Simulation summary

Q: What does PBE+D3 give for brucite Mg(OH)$_2$ (remark: without LO-TO splitting)?
A: The ω$_{max}$(Γ) is 3722 cm-1.
In experiments on it, the highest zone-centre phonon is 3650 cm⁻¹ (layered 1T brucite type, Raman spectroscopy).